Computed values

Compound	Space group	Case	Method	Remark	Result	lab value
β-SiC	-	-	r2SCAN+rVV10	-	single-crystal elastic constant C33 414 GPa; single-crystal elastic constant C44 262 GPa; single-crystal elastic constant C66 262 GPa	C44 256 GPa (zinc blende (3C, beta), quoted earlier experiment)
FeSi-type OsSi	P213	-	BLYP	-	atomic volume 14.7 A^3/atom	volume 13.22 Å³/atom (diffraction)
Zr2SnC MAX phase	-	-	r2SCAN+D4	-	unit-cell edge length a 3.368 angstrom; cell parameter along the c axis 14.632 angstrom	a = 3.358, c = 14.57 Å (211 MAX phase)
Na3WO4Cl	P4/nmm	on the r2SCAN structure	HSE06	-	theoretical smallest direct gap 6.30 eV	-
PdGa	P2_13	-	SCAN	-	unit-cell edge length a 4.882 angstrom	a = 4.897 Å (295 K, Guinier powder X-ray diffraction)
rocksalt MgO	-	-	r2SCAN0	-	formation energy from the elements -3.02 eV/atom	formation enthalpy -601.6 kJ/mol (298 K, microcrystal)
TlInP2Se6	P-1	-	MS2	-	formation energy from the elements -0.28 eV/atom	-
2H-MoSe2	-	-	r2SCAN, Reuss's bound, as under hydrostatic pressure	-	bulk modulus K 18 GPa	bulk modulus 45.7 GPa
PtTe	R-3m	-	AM05	-	atomic volume 22.7 A^3/atom	volume 22.65 Å³/atom (diffraction)
hexagonal LaBr3	-	-	PET-MAD (a learned potential that was trained on r2SCAN), at its own relaxed structure and not DFT's	-	formation energy from the elements -2.30 eV/atom	formation enthalpy -907.3 kJ/mol (powder, 298.15 K, solution calorimetry in HCl)
Cs2SnI6	Fm-3m	-	PBE0	-	NAC-corrected ω_max at Γ 179 1/cm	-
L10 PtHg	-	-	HSE06	-	Debye temperature θ_D 196 K	PtHg (phase not stated): Debye temperature 206 K (from two-phase Hg63Pt37 sample, Mössbauer recoil-free fraction)
Rh2O3	R-3c	on the r2SCAN structure	G₀W₀@PBE	-	theoretical smallest direct gap 1.44 eV	Rh2O3 (III, Pbca): band gap 1.2 eV
rutile-type ZnF2	-	-	PET-OMATPES (a learned potential that was trained on r2SCAN), at its own relaxed structure and not DFT's	-	atomic volume 11.6 A^3/atom	volume 11.56 Å³/atom (diffraction)
alpha-MnS	-	-	r²SCAN	in its own antiferromagnetic order	net magnetization 0.00 μB/atom	-
LiEuPSe4	Ama2	-	r²SCAN	-	cohesive energy (E_c) 3.52 eV/atom	-
Sc5Sn3	P63/mcm	-	AM05	-	unit-cell edge length a 8.355 angstrom; cell parameter along the c axis 6.005 angstrom	a = 8.35, c = 6.055 Å (diffraction)
ZrSe3	P2_1/m	-	rVV10	-	formation energy from the elements -1.02 eV/atom	-
spinel Sn3N4	-	on the r2SCAN structure	G₀W₀@r2SCAN, plus r2SCAN's shift by spin-orbit coupling	-	theoretical smallest direct gap 1.58 eV	band gap 1.55 eV (γ, spinel)
cubic spinel CdCr2O4	-	-	LDA	in its own antiferromagnetic order	net magnetization 0.00 μB/atom	-
dolomite CaMg(CO3)2	R-3	-	revPBE+D3	-	unit-cell edge length a 4.847 angstrom; cell parameter along the c axis 15.993 angstrom	a = 4.808, c = 16.01 Å (dolomite, 299 K, X-ray diffraction)
BiTeCl	P6_3mc	-	HSE06	-	unit-cell edge length a 4.267 angstrom; cell parameter along the c axis 13.732 angstrom	a = 4.241 Å
wurtzite CdS	-	on the r2SCAN+rVV10 structure	HSE06	on the structure from r²SCAN+rVV10, of the electrons alone, at long wavelengths	refractive index 2.26; Δn 0.0143	refractive index 2.48 (at 630 nm), size of the birefringence 0.017 (single crystal, at 1400 nm)
ilmenite-type NiTiO3	-	-	r2SCAN0	-	atomic volume 9.9 A^3/atom	volume 10.11 Å³/atom (diffraction)